DFT results

According to r2SCAN+rVV10, C7H4BClF3KO in P21/c has a volume of 12.1 Å3/atom.

At the r2SCAN+rVV10 level, C11H8Cl4N3ORe in P-1 shows a volume of 12.5 Å3/atom.

According to r2SCAN+U, Tl2CoF4 in C2/m has a volume of 16.8 Å3/atom.

According to DFT (r2SCAN), Zr6MnAg in I4/mmm has a volume of 21.2 Å3/atom.

At the r2SCAN+rVV10 level, BaCuSb in P63/mmc shows a volume of 28.7 Å3/atom.

At the r2SCAN+rVV10 level, C15H12N2O in P-1 shows a volume of 9.4 Å3/atom.

At the DFT (r2SCAN) level, Ba5Al2Si7 in C2/m shows a volume of 28.1 Å3/atom.

According to DFT (r2SCAN), Y6Cu5Ga in Cmmm has a volume of 21.1 Å3/atom.

At the DFT (r2SCAN) level, K2Lu(CO3)(PO4) in P21/m shows a volume of 16.4 Å3/atom.

According to DFT (r2SCAN), ScIrAl5 in P4/mmm has a volume of 17.0 Å3/atom.

At the DFT (r2SCAN) level, ThH2Se in Pmmn shows a volume of 14.9 Å3/atom.

At the DFT (r2SCAN) level, MgCoAl4 in Pmma shows a volume of 16.0 Å3/atom.

According to r2SCAN+rVV10, CsRb2PuCl8 in P2/m has a volume of 36.0 Å3/atom.

According to r2SCAN+rVV10, PbUHfS6 in P-31c has a volume of 25.4 Å3/atom.

At the r2SCAN+rVV10 level, SrCuPS4 in I-4 shows a volume of 24.0 Å3/atom.

At the DFT (r2SCAN) level, YNi4Ga2Al in R-3m shows a volume of 14.2 Å3/atom.

According to DFT (r2SCAN), Nb3WRe in Cmcm has a volume of 16.8 Å3/atom.

According to DFT (r2SCAN), Ca5Sn3 in P63/mcm has a volume of 32.3 Å3/atom.

At the DFT (r2SCAN) level, ZrPtIn in P-62c shows a volume of 19.5 Å3/atom.

At the DFT (r2SCAN) level, Y4PdIn12 in Im-3m shows a volume of 24.1 Å3/atom.

At the DFT (r2SCAN) level, WCr4Pt in F-43m shows a volume of 12.7 Å3/atom.

At the DFT (r2SCAN) level, CrRhIr2 in Ama2 shows a volume of 13.6 Å3/atom.

At the r2SCAN+U level, YNiF5 in C2/c shows a volume of 14.3 Å3/atom.

At the r2SCAN+rVV10 level, C8H18F6O6P2S2 in R-3m shows a volume of 9.9 Å3/atom. Experimentally, it has a volume of 10.43 Å³/atom (213 K, diffraction).